When barium strontium titanium oxide (Ba₂SrTi₃O₉) (No. 156) is calculated with r²SCAN (remark: doubtful: it includes the strain energy of another functional's geometry), the E_form is -3.42 eV per atom.

We ran CHGNet 0.3.0 (machine-learned potential) on MnP-type nickel monosilicide (biaxially strained by -0.8% in the (001) plane) and found that its average volume per atom is 12.1 A^3/atom. Experimentally, unstrained NiSi (Pnma) has a volume of 12.09 Å³/atom (diffraction).

When magnesium cadmium zinc selenide (Mg₃CdZn₂Se₆) (No. 156) (under +3.38% shear between [11̄00] and [0001]) is calculated with revPBE, the hole effective mass (harmonic mean over directions) is 0.474 m_e.

We ran WC on zinc-blende SiGe and found that its calculated bandgap energy is 0.52 eV. When Si0.5Ge0.5 (alloy, amorphous) is measured, the optical gap is 1.45 eV (film, hydrogenated a-Si,Ge:H, about 50 at.% Ge, glow discharge, Tauc plot).